epsilon-FeSi in P213
functional: optB86b-vdW
Fe spin magnetic moment m_s: 0.00 μ_B

Fe₃Al₂Si₃O₁₂ garnet
functional: revPBE+D3
remark: D3 may have made this false
Fe spin magnetic moment m_s: 3.47 μ_B

magnetoplumbite (lead hexaferrite), on the r2SCAN+U structure
functional: PBEsol with its own U and V
Fe spin magnetic moment m_s: 3.90 μ_B

iron orthogermanate in Fd3̄m
functional: r2SCAN0
Fe spin magnetic moment m_s: 3.53 μ_B
expt.: ordered moment 4.05 μB (for Fe, 1.8 K, neutron powder diffraction)